{"compound": "monoclinic SnNbTe3Se", "space_group": "Pm", "method": "r²SCAN+rVV10", "calculated VBM–CBM gap [eV]": 0.00}
{"compound": "rhombohedral MoLiNa2O3F3", "space_group": "R3", "method": "HSE", "calculated VBM–CBM gap [eV]": 5.61}
{"compound": "Ba2SrO3", "space_group": "Immm", "method": "HSE", "calculated VBM–CBM gap [eV]": 3.50}
{"compound": "(100)-oriented monoclinic Rh9Sc2La surface", "space_group": "C2/m", "system": "thickness t = 12.6 Å", "method": "HSE", "calculated VBM–CBM gap [eV]": 0.00}
{"compound": "(110)-oriented tetragonal ZnAu2Y3 surface", "space_group": "P4/mmm", "system": "thickness t = 5.0 Å", "method": "HSEsol", "calculated VBM–CBM gap [eV]": 0.00}
{"compound": "(010)-oriented orthorhombic FeMnB2 surface", "space_group": "Amm2", "system": "thickness t = 5.8 Å", "method": "r²SCAN+rVV10", "calculated VBM–CBM gap [eV]": 0.00}
{"compound": "(100)-oriented orthorhombic BiLuO3 surface", "space_group": "Pnma", "system": "thickness t = 9.1 Å", "method": "HSE", "calculated VBM–CBM gap [eV]": 3.16}
{"compound": "(010)-oriented orthorhombic W2TaB4 surface", "space_group": "Immm", "system": "thickness t = 8.0 Å", "method": "HSE", "calculated VBM–CBM gap [eV]": 0.00}
{"compound": "(110)-oriented monoclinic BaI2O6 surface", "space_group": "C2/c", "system": "thickness t = 12.3 Å", "method": "HLE16", "calculated VBM–CBM gap [eV]": 4.16}
{"compound": "hexagonal InMg2N", "space_group": "P63/mmc", "method": "HSE", "calculated VBM–CBM gap [eV]": 0.00}
{"compound": "CuIr", "system": "thin (110)-oriented layer, ~8 Å thick ({110} of the parent tetragonal lattice)", "method": "DFT-LDA", "calculated VBM–CBM gap [eV]": 0.00}
{"compound": "NdTiGe", "space_group": "P4/nmm", "method": "HISS", "calculated VBM–CBM gap [eV]": 0.00}
{"compound": "Pd3Ni", "system": "(0001) film, about 9 Å thick, with Zn for the outermost Pd", "method": "PBEsol+DMFT", "calculated VBM–CBM gap [eV]": 0.00}
{"compound": "monoclinic Pd5LaGe2", "space_group": "C2/m", "method": "optB88-vdW", "calculated VBM–CBM gap [eV]": 0.00}
{"compound": "wurtzite CdTe", "experiment": "CdTe (wurtzite, P63mc): band gap = 1.53 eV (nanostructure, micro-photoluminescence)", "method": "CAM-B3LYP", "calculated VBM–CBM gap [eV]": 3.95}
{"compound": "rhombohedral TlScSe2", "space_group": "R-3m", "method": "evGW@r²SCAN", "calculated VBM–CBM gap [eV]": 1.19}
{"compound": "(100)-oriented α-WLa2O6 surface", "system": "thickness t = 11.0 Å", "method": "HSE", "calculated VBM–CBM gap [eV]": 4.34}
{"compound": "tetragonal NbScO4", "space_group": "I41/a", "experiment": "NbScO4 (monoclinic wolframite-type, P2/c): band gap = 4.8 eV (powder, UV-vis diffuse reflectance)", "method": "HSE", "calculated VBM–CBM gap [eV]": 4.94}
{"compound": "(101)-oriented tetragonal Y2CaO2 surface", "space_group": "I4/mmm", "system": "thickness t = 11.3 Å", "method": "HSE", "calculated VBM–CBM gap [eV]": 0.00}
{"compound": "PdIrNb2", "system": "thin (110)-oriented layer, ~8 Å thick", "method": "DFT-LDA", "calculated VBM–CBM gap [eV]": 0.00}
{"compound": "(110)-oriented orthorhombic Al2GaP3 surface", "space_group": "Cmc21", "system": "thickness t = 7.6 Å", "method": "HSE", "calculated VBM–CBM gap [eV]": 2.64}
{"compound": "Zr2TiNi", "space_group": "P4mm", "method": "HSE", "calculated VBM–CBM gap [eV]": 0.00}
{"compound": "Zr2ZnIn", "space_group": "Pmmm", "method": "HSE", "calculated VBM–CBM gap [eV]": 0.00}
{"compound": "monoclinic Zn2HgCdTe2Se2", "space_group": "Pm", "method": "HSE", "calculated VBM–CBM gap [eV]": 1.20}
{"compound": "Cu2Ba2O3", "system": "thin (100)-oriented layer, film thickness ~13 Å, plane indexed on the ordered lattice, Pb replacing the outermost Ba atoms", "method": "HISS", "calculated VBM–CBM gap [eV]": 2.31}
{"compound": "trigonal Ga3CuSc2", "space_group": "P3m1", "method": "HISS", "calculated VBM–CBM gap [eV]": 0.00}
{"compound": "(100)-oriented orthorhombic LaS2 surface", "space_group": "Pnma", "system": "thickness t = 4.0 Å", "method": "r²SCAN+D3(BJ)-ATM", "remark": "doubtful: the cells may differ in a second way, such as a distortion that only some of them made, so their differences needn't come from the stated change", "calculated VBM–CBM gap [eV]": 2.89}
{"compound": "(010)-oriented monoclinic Zr2YCa3N6 surface", "space_group": "C2/m", "system": "thickness t = 15.1 Å", "method": "HSE", "calculated VBM–CBM gap [eV]": 0.00}
{"compound": "(11-20)-oriented rhombohedral BiSc6O12 surface", "space_group": "R-3", "system": "thickness t = 9.4 Å", "method": "HSEsol", "calculated VBM–CBM gap [eV]": 0.00}
{"compound": "rhombohedral Al5P2As2Sb", "space_group": "R3m", "method": "HSE", "calculated VBM–CBM gap [eV]": 0.92}
{"compound": "tetragonal Ti6CBi2", "space_group": "I4/mmm", "method": "HSE", "calculated VBM–CBM gap [eV]": 0.00}
{"compound": "Pb2CaTe3", "system": "thin (010)-oriented layer, approximately 10 Å thick, with Sr on the outermost Ca sites", "method": "WC", "calculated VBM–CBM gap [eV]": 0.99}